Simulation summary

crystal & symmetry & case & lab value & method & remark & average volume per atom [Å³/atom] \\
\hline
SrCuSi3 & I4mm & - & - & HSE & - & 18.1 \\
rhombohedral InAl$_{5}$As$_{6}$ & No. 146 & - & - & PET-OMAD-S (machine-learned potential) & - & 23.7 \\
orthorhombic Ca$_{4}$Au$_{4}$As$_{3}$P & No. 42 & - & - & PET-OMAD-S (machine-learned potential) & - & 21.7 \\
hexagonal BN & No. 187 & - & BN (F-43m): volume 5.91 Å³/atom (diffraction) & rVV10 & - & 9.1 \\
rhombohedral SrMoF$_{6}$ & No. 148 & - & - & HSE & - & 20.8 \\
trigonal MgHg$_{2}$ZnTe$_{4}$ & No. 156 & - & - & PET-OMat-S+D3(BJ) (machine-learned potential) & - & 32.9 \\
tetragonal Al$_{6}$PAs$_{5}$ & No. 115 & at 4 GPa & - & r²SCAN & - & 21.4 \\
Ba2MgO3 & Immm & - & - & r²SCAN & doubtful: two programs disagree under PBEsol & 17.0 \\
rhombohedral YNiMnZn & No. 160 & - & - & r²SCAN & - & 18.0 \\
SrCaTe2 & P4/mmm & - & - & PET-OMAD-S+D3(BJ) (machine-learned potential) & - & 32.0 \\
rhombohedral Ca$_{4}$P$_{2}$ClI & No. 166 & - & - & HSE & - & 27.8 \\
Al6BAs7 & R3m & - & - & PET-MAD-S 1.6 (machine-learned potential) & - & 21.6 \\
In2GaN3 & P-3m1 & +1.5% uniaxial strain along [0001] & - & GFN1-xTB (tight binding) & - & 13.2 \\
HfRuIrAl & F-43m & - & - & PET-OMAD-S (machine-learned potential) & - & 15.0 \\
θ-Al$_{2}$O$_{3}$ & No. 12 & (001) in-plane biaxial strain of -1% & unstrained Al2O3 (C2/m): volume 9.37 Å³/atom (diffraction) & DFT-LDA & - & 9.1 \\
rhombohedral Ca$_{2}$CN$_{2}$O & No. 166 & - & - & MACE-MPA-0 (machine-learned potential) & - & 14.7 \\